First-principles data

* Y3In4AlN8 in C222, ε_[100] = +1.5%, uniaxial: MACE-MPA-0+D3(BJ) (machine-learned potential) cell volume per atom 13.0 Å3/atom
* Pb3SnNb2O9 in P4/mmm: MACE-MPA-0 (machine-learned potential) cell volume per atom 14.0 Å3/atom
* TaNb3N4 in Pmm2, biaxial ε_∥ = +3%, (001) plane: PBEsol cell volume per atom 11.1 Å3/atom
* In5GaP2As4 in Cm: TPSS cell volume per atom 27.2 Å3/atom
* Ti2NbVO8 in Pmmm, biaxial ε_∥ = -2%, (100) plane: SevenNet-0 (machine-learned potential) cell volume per atom 10.9 Å3/atom
* Co3Ni5B4 in Amm2, -3% biaxial strain in the (001) plane: PET-OMat-S (machine-learned potential) cell volume per atom 8.4 Å3/atom
* PtAgCuAl in Pmmm, ε_[010] = +1%, uniaxial: MACE-MPA-0 (machine-learned potential) cell volume per atom 14.6 Å3/atom
* thortveitite-type indium germanate, ε_[010] = +2%, uniaxial: PET-OMat-S (machine-learned potential) cell volume per atom 13.6 Å3/atom; vs experimental value: unstrained In2Ge2O7 (C2/m): volume 12.54 Å³/atom (diffraction)
* MgZnO2 in P-4m2, biaxial ε_∥ = +0.5%, (001) plane: LDA cell volume per atom 11.6 Å3/atom
* YCoGa5 in P4/mmm: PET-MAD-S 1.6 (machine-learned potential) cell volume per atom 16.9 Å3/atom
* Al5InSb6 in P31m, -2% biaxial strain in the (0001) plane: PET-OMat-S (machine-learned potential) cell volume per atom 30.3 Å3/atom
* HfNbGeO6 in Imm2: PBE cell volume per atom 10.5 Å3/atom
* HfTa2Nb2C5 in Imm2: PBE cell volume per atom 11.5 Å3/atom
* 24R-silicon carbide in R3m: non-SCC DFTB (tight binding) cell volume per atom 10.5 Å3/atom; vs experimental value: volume 10.37 Å³/atom (24-layer polytype, diffraction)
* Sn3Ge3N8 in R3, biaxial ε_∥ = +1.6%, (0001) plane: PET-MAD-S 1.6 (machine-learned potential) cell volume per atom 13.5 Å3/atom
* Hf2ZrGeO8 in R3m: PBE cell volume per atom 10.7 Å3/atom